DFT results

SrRu2O6 in P-31m, (11-20) surface, 10.5 Å film by DFT-HSE06 (remark: doubtful: the k-points may have missed a band edge, or a crossing of bands) → calculated minimum direct band gap 0.209 eV; vs experiment: bulk SrRu2O6 (P-31m): band gap = 0.4 eV (single crystal, 10 K, Ru L3 RIXS)
Cd₃S₂Te in P6₃mc, (101̄0) surface plane, 11.1 Å film by DFT-HSE06 → calculated minimum direct band gap 1.523 eV